indium yttrium aluminum nitride (In4YAl3N8) [Cm, monoclinic] / HSE06@PBE / theoretical smallest direct gap 1.855 eV
titanium vanadium oxide (TiVO4) [P-421m, tetragonal], [001] axis strained uniaxially by -3% / PBE / magnetic moment 0.17 μB per atom
SnSi2Ge3 [I-4m2] / MACE-MPA-0 (machine-learned potential) / volume 23.9 Å³ per atom
wurtzite cadmium selenide [P63mc, hexagonal], [0001] axis strained uniaxially by +1% / Stillinger-Weber (force field) / volume 27.8 Å³ per atom; vs measured: unstrained CdSe (P63mc): volume 28.05 Å³/atom (diffraction)
BaCaF2Cl2 [P4mm, tetragonal], [001] axis strained uniaxially by +1.6% / GW (G₀W₀@LDA) / theoretical band gap 7.85 eV
W-Mo-Ru compound W3MoRu2 [Amm2, orthorhombic] / WC+SOC / density of states within about 0.2 eV of the Fermi level 0.834 states/eV per atom
magnesium zinc oxide (MgZn3O4) [Pm, monoclinic] / PET-OMat-S (machine-learned potential) / volume 12.4 Å³ per atom
rhombohedral aluminium fluoride / HSE06@PBE / theoretical band gap 10.19 eV; vs measured: band gap 11.0 eV (approximate value)
In2AlP2As [I-4m2, tetragonal] / MACE-MPA-0 (machine-learned potential) / volume 25.3 Å³ per atom
Zr4Ni4GeSi3 [Pm] / PBEsol / formation energy -0.95 eV per atom
rock-salt CdS [Fm-3m], +4.5% biaxial strain in the (001) plane / WC / energy relative to the unstrained cell 31.42 meV/atom / mean in-plane stress, positive in tension 5.203 GPa
Li-La compound Li3La [P4/mmm, tetragonal] / PET-OMat-S (machine-learned potential) / energy relative to the Fm-3m structure 73.75 meV/atom